First-principles data

We ran r2SCAN+U on monoclinic CuAu2V3O12 (space group C2/c, monoclinic) and found that its mean atomic volume is 15.3 Å³/atom.
When orthorhombic Ir2Mo3O12 (space group Pbcn, orthorhombic) is calculated with r2SCAN+U, the mean atomic volume is 16.5 Å³/atom.
When tetragonal Zn4PS2Cl (space group I-42m, tetragonal) is calculated with hybrid DFT (HSE06), the mean atomic volume is 21.1 Å³/atom.
When La2NTe (space group P4/nmm) is calculated with DFT (r2SCAN), the mean atomic volume is 26.8 Å³/atom.
When orthorhombic TlBiO3 (space group Pcca, orthorhombic) is calculated with r2SCAN+rVV10, the mean atomic volume is 16.2 Å³/atom.
When monoclinic TiSnWO7 (space group P21/c, monoclinic) is calculated with r2SCAN+rVV10, the mean atomic volume is 11.3 Å³/atom.
We ran DFT (r2SCAN) on Ti16B16H (space group Pmm2) (no spin) and found that its mean atomic volume is 10.3 Å³/atom.
We ran DFT (r2SCAN) on ReB2-type ruthenium diboride (space group P63/mmc, hexagonal) and found that its mean atomic volume is 8.9 Å³/atom. Measurements on RuB2 (Pmmn) find a volume of 8.97 Å³/atom (diffraction).
We ran DFT (r2SCAN) on GaRhO3 (space group P63/mmc) and found that its mean atomic volume is 10.4 Å³/atom.
When orthorhombic Ag3NbS4 (space group Pmn21, orthorhombic) is calculated with DFT (r2SCAN), the mean atomic volume is 23.4 Å³/atom.
We ran DFT (r2SCAN) on rhombohedral NaRhS2 (space group R-3m, rhombohedral) and found that its mean atomic volume is 17.6 Å³/atom.
We ran DFT (r2SCAN) on TaW2C3 (space group P-62m) and found that its mean atomic volume is 10.8 Å³/atom.